Calculated properties

* BaLaPSe in R3m, on the lattice of SrLaPSe: DD-RSH-CAM calculated minimum direct band gap 1.530 eV
* orthorhombic LaInO3 in Pnma, +1.2% equibiaxial strain in (001): r2SCAN meta-GGA lattice constant a 6.029 angstrom, b lattice parameter 8.357 angstrom, length of lattice vector c 5.667 angstrom, crystallographic density Dx 7.019 g cm⁻³, mean nearest-neighbour distance 2.215 angstrom, shortest La nearest-neighbour distance 2.374 angstrom [observed: LaInO3 (Pnma): a = 5.933, b = 8.22, c = 5.712 Å (powder XRD, on the paper's own axes)]
* hexagonal CaSn2Bi2 intermetallic in P63/mmc: DFT (PBEsol) volume per atom 36.3 A^3/atom
* BaRh2Sn in Pmmn: DFT (PBEsol) density of states N(E) averaged over approximately EF ± 0.2 eV 0.610 states/eV per atom, relative energy E_rel (reference: R-3m structure) 23.11 meV per atom
* Cr2NbWN4 in P3m1, +0.8% biaxial strain in the (0001) plane: AM05 calculated VBM–CBM gap 0.00 eV
* tetragonal BaMn2PAs in I4mm: MACE-MPA-0 (machine-learned potential) lowest ω_opt(Γ) (< 0 if imaginary) 97.74 cm⁻¹
* trigonal Hf2TiW3C2 (hafnium titanium tungsten carbide) in P3m1, +0.75% equibiaxial strain in (0001): r2SCAN meta-GGA lattice constant a 3.072 angstrom, length of lattice vector c 14.71 angstrom, crystallographic density Dx 13.54 g cm⁻³, mean nearest-neighbour distance 2.361 angstrom, shortest W nearest-neighbour distance 2.130 angstrom, maximum first-shell bond length around tungsten 2.143 angstrom
* orthorhombic V3TeSe in Cmcm: r²SCAN+rVV10 calculated VBM–CBM gap 0.00 eV
* tetragonal Mn5In2Al intermetallic in I4/mmm: r2SCAN meta-GGA (remark: doubtful: it relaxed to a cell whose proportions differ from the given one's by over 8%) lowest ω_opt(Γ) (< 0 if imaginary) 95.42 cm⁻¹
* tetragonal Y2Mn3CoGe4 (yttrium manganese cobalt germanide) in P-4m2: r2SCAN meta-GGA volume per atom 17.6 A^3/atom
* PtTeSe in P-3m1: HSE06 hybrid DFT calculated VBM–CBM gap 0.00 eV
* Zr3Co2Cu in Cmmm: EAM (force field) lowest ω_opt(Γ) (< 0 if imaginary) 55.24 cm⁻¹
* hexagonal CoCu7 intermetallic in P-6m2, at the lattice parameters of Cu7Ag: DFT (PBEsol) density of states N(E) averaged over approximately EF ± 0.2 eV 0.743 states/eV per atom, spin polarization near the Fermi level -54.22 %, maximum spin magnetic moment on a single atom 1.213 μ_B
* tetragonal Al4P3Bi in I-42m: DFT (PBEsol) C33 106.0 GPa, C44 50.24 GPa, ν_VRH 0.276, polycrystalline longitudinal sound velocity 5.775 km s⁻¹, transverse elastic wave velocity in the polycrystal 3.215 km s⁻¹, elastic-constant Debye temperature TD 376.0 K
* monoclinic Y5HfN6 (yttrium hafnium nitride) in C2/m, pressurized to 10 GPa: DFT (PBEsol) volume per atom 13.0 A^3/atom
* rhombohedral YGe3O6H3 in R3m: MACE-MPA-0 (machine-learned potential) ΔHf -1.54 eV/atom